PET-OMAD-S (machine-learned potential) gives PbGeO4 [P-421m] a V/N of 11.7 A^3/atom. r2SCAN+rVV10 gives Te2Se [R3m] (+2.4% biaxial strain in the (0001) plane) a V/N of 31.8 A^3/atom. HSE06 gives BaPtGaSn2 [Imm2] a V/N of 25.4 A^3/atom. LDA gives HfPt7 [Fm-3m] a V/N of 15.2 A^3/atom. rVV10 predicts that FeSi (iron monosilicide) [Pm-3m] has a V/N of 10.6 A^3/atom. r2SCAN+rVV10 predicts that HfTiNi2Si8 [P2/m] has a V/N of 14.9 A^3/atom. HSE06 gives Mg2LaHgP3 [P63/mmc] (+2.4% uniaxial deformation along [11-20]) a V/N of 24.2 A^3/atom. HSE06 gives SrRh2B2N [I4/mmm] a V/N of 12.4 A^3/atom. PET-OMat-S (machine-learned potential) gives ZnGaSnBi3 [C2] a V/N of 35.6 A^3/atom. PET-MAD-S 1.6 (machine-learned potential) gives NaBaTeF [P4/nmm] a V/N of 27.5 A^3/atom. r²SCAN predicts that HfNi2Si2 [I4/mmm] has a V/N of 13.3 A^3/atom. PET-OMat-S (machine-learned potential) predicts that CsBiS2 [R-3m] has a V/N of 31.2 A^3/atom. HISS predicts that NbWVC3 [Amm2] has a V/N of 10.2 A^3/atom. In experiments on GaP (F-43m), the volume is 20.24 Å³/atom (diffraction). rSCAN predicts that GaP (gallium phosphide) [P-6m2] has a V/N of 17.4 A^3/atom. PBEsol gives Mn4Pd3Pt [P4/mmm] (remark: not the ground state) a V/N of 14.4 A^3/atom. PBEsol gives NbZr2C [Cmcm] (ε_biax = +3% in the (010) plane) a V/N of 16.8 A^3/atom. B3LYP+SOC gives stannite-type Cu2CdSiTe4 (ε_biax = +1% in the (001) plane) a V/N of 30.2 A^3/atom. SCAN gives ZrGaAl2 [I4/mmm] (external pressure of 5 GPa) a V/N of 16.7 A^3/atom. MACE-MPA-0 (machine-learned potential) gives BaAgGa3 [I4mm] (ε_biax = +0.8% in the (001) plane) a V/N of 23.8 A^3/atom. rMS-RPBEl predicts that BaMoAsO6 [P312] has a V/N of 15.1 A^3/atom. PBEsol gives Rb2NaCaF6 [Fm-3m] a V/N of 17.4 A^3/atom. PBEsol predicts that Hf2MoPd [Fm-3m] has a V/N of 17.4 A^3/atom. HSE06 gives La3As2S [P-3m1] a V/N of 28.1 A^3/atom. PBEsol predicts that CaSi3Ge [Fmm2] has a V/N of 18.9 A^3/atom.